{"formula": "InLiO", "sg": "P4/mmm", "case": "P = 2.5 GPa", "xc": "DFT-LDA", "remark": "without LO-TO splitting", "top optical phonon [cm-1]": 392}
{"formula": "CdZnS2", "sg": "P-4m2", "case": "keeping the CdZnSe2 lattice", "xc": "r2SCAN meta-GGA", "elastic constant C33 [GPa]": 59.74, "elastic constant C44 [GPa]": 30.83, "Poisson's ratio (Hill average)": 0.219, "longitudinal speed of sound in a polycrystal [km/s]": 4.132, "transverse speed of sound in a polycrystal [km/s]": 2.480, "elastic Debye temperature [K]": 277.3}
{"formula": "Ag2CuSn", "sg": "P21/m", "case": "+1.5% isotropic strain within the (100) plane", "xc": "PET-OMAD-S (machine-learned potential)", "energy relative to the unstrained cell [meV/atom]": 2.192, "mean in-plane stress, positive in tension [GPa]": 1.206}
{"formula": "Ru", "case": "P = 4 GPa", "xc": "DFT (PBEsol)", "volume [Å³/atom]": 13, "experiment": "Ru (P63/mmc) at ambient pressure: volume = 13.55 Å³/atom (diffraction)"}
{"formula": "HfGe3O8", "sg": "Pm", "xc": "SCAN", "theoretical band gap [eV]": 3.5}
{"formula": "Fe2PtPd", "sg": "Pmmm", "xc": "SevenNet-l3i5 (machine-learned potential)", "remark": "doubtful: it relaxed to a cell whose proportions differ from the given one's by over 8%", "energy of formation [eV/atom]": -0.2}
{"formula": "Hf2CN", "sg": "R-3m", "case": "-0.75% axial strain in the [0001] direction", "xc": "DFT (PBEsol)", "mean transverse strain [%]": 0.177}
{"formula": "PtHgSeTe", "sg": "P4/mmm", "xc": "SCAN", "density of states within about 0.2 eV of the Fermi level [states/eV per atom]": 0.486, "mean Fermi velocity [10⁵ m/s]": 9.355}
{"formula": "Au3Pd", "sg": "Pmmn", "xc": "DFT (PBEsol)", "density of states within about 0.2 eV of the Fermi level [states/eV per atom]": 0.282}
{"formula": "Sb2STe2", "sg": "R3m", "case": "P = 1.5 GPa", "xc": "PBE+D3(BJ)", "lattice constant a [Å]": 4.111, "lattice constant c [Å]": 28.23, "density [g/cm³]": 6.399, "mean distance to the nearest neighbour [Å]": 2.883, "shortest distance from Sb to its first shell of neighbours [Å]": 2.721, "longest distance from Sb to its first shell of neighbours [Å]": 3.169}
{"formula": "Bi2RuAlO6", "sg": "I4/m", "xc": "LAK", "net moment [μB/atom]": 0.1}
{"formula": "HfMoO5", "sg": "Pm", "xc": "WC", "theoretical band gap [eV]": 0.5}
{"formula": "CdSc4Te7", "sg": "P-3m1", "xc": "PBE0", "theoretical band gap [eV]": 1.5}
{"formula": "CuS", "sg": "Fm-3m", "xc": "rSCAN", "density of states within about 0.2 eV of the Fermi level [states/eV per atom]": 0.518, "mean Fermi velocity [10⁵ m/s]": 7.682}
{"formula": "fluorite-type NbH2", "xc": "DFT (PBE)", "density [g/cm³]": 6.646, "mean distance to the nearest neighbour [Å]": 1.975, "lattice constant a [Å]": 4.561, "mean distance from the Nb site to its 8 nearest neighbours [Å]": 1.975, "experiment": "a = 4.566 Å (fcc)"}
{"formula": "TiS2", "sg": "P-3m1", "case": "+2.4% uniaxial strain along [1-100]", "xc": "optB88-vdW", "volume [Å³/atom]": 19, "experiment": "unstrained TiS2 (P-3m1): volume = 18.96 Å³/atom (diffraction)"}
{"formula": "β-Y2Si2O7", "case": "-3% isotropic strain within the (100) plane", "xc": "r2SCAN meta-GGA", "longest distance from O to its first shell of neighbours [Å]": 1.642, "strain normal to the (100) plane [%]": 2.466}
{"formula": "AuBi3", "sg": "Pm-3m", "xc": "DFT (PBEsol)", "remark": "doubtful", "density of states within about 0.2 eV of the Fermi level [states/eV per atom]": 0.538, "mean Fermi velocity [10⁵ m/s]": 5.773, "energy relative to the Fm-3m structure [meV/atom]": -7.21}
{"formula": "Li2VCrO4", "sg": "C2/m", "case": "+3% axial strain in the [001] direction", "xc": "PET-OMat-S (machine-learned potential)", "volume [Å³/atom]": 10}
{"formula": "monoclinic NaOH", "case": "+3% axial strain in the [010] direction", "xc": "PET-OMAD-S (machine-learned potential)", "lowest optical phonon at the zone centre (negative if imaginary) [cm⁻¹]": -109.4}
{"formula": "TmGdNiP2", "sg": "P63mc", "xc": "PBE+U", "volume [Å³/atom]": 19}
{"formula": "CaAuAs", "sg": "P63/mmc", "xc": "SevenNet-0 (machine-learned potential)", "elastic constant C44 [GPa]": 12.07}
{"formula": "BaAl2ZrO6", "sg": "R32", "xc": "PBE+U", "mean electron mass [m_e]": 0.97}
{"formula": "WSSe", "sg": "P3m1", "case": "+0.8% biaxial strain in the (0001) plane", "xc": "PBE+D3(BJ)", "hole mass (harmonic mean over directions) [m_e]": 0.780, "energy relative to the unstrained cell [meV/atom]": 1.785, "mean in-plane stress, positive in tension [GPa]": 2.077}
{"formula": "wurtzite InP", "case": "+1% axial strain in the [0001] direction", "xc": "r2SCAN+D4", "remark": "without LO-TO splitting", "top optical phonon [cm-1]": 332, "experiment": "unstrained InP (zinc blende, F-43m): highest zone-centre phonon = 305 cm⁻¹ (single crystal, 300 K, Raman scattering)"}
{"formula": "SnSi5Ge5C", "sg": "Pm", "case": "+1% axial strain in the [100] direction", "xc": "r2SCAN meta-GGA", "volume [Å³/atom]": 20}
{"formula": "Hf2PbSiO8", "sg": "I-4m2", "xc": "r2SCAN meta-GGA", "remark": "doubtful: it includes the strain energy of another functional's geometry", "energy of formation [eV/atom]": -2.8}
{"formula": "GdN", "sg": "Fm-3m", "case": "+1% biaxial strain in the (110) plane", "xc": "PET-OMat-S (machine-learned potential)", "lowest optical phonon at the zone centre (negative if imaginary) [cm⁻¹]": -70.35}
{"formula": "SbVSe4", "sg": "P-6m2", "case": "without spin polarization", "xc": "DFT-LDA", "density of states within about 0.4 eV of the Fermi level [states/eV per atom]": 0.696, "energy relative to the ferromagnetic start [meV per V atom]": 17.17}
{"formula": "sulphotsumoite (Bi3Te2S)", "xc": "PBE+D3(BJ)", "remark": "without LO-TO splitting", "top optical phonon [cm-1]": 208}
{"formula": "WMoSe2Te2", "sg": "P3m1", "case": "-1.5% biaxial strain in (0001), no Poisson relaxation", "xc": "PBE+rVV10L", "hole mass (harmonic mean over directions) [m_e]": 1.152}
{"formula": "Fe3CoB2", "sg": "Fmm2", "case": "-1.6% isotropic strain within the (010) plane", "xc": "PET-OMat-S (machine-learned potential)", "energy relative to the unstrained cell [meV/atom]": 6.415, "mean in-plane stress, positive in tension [GPa]": -7.251}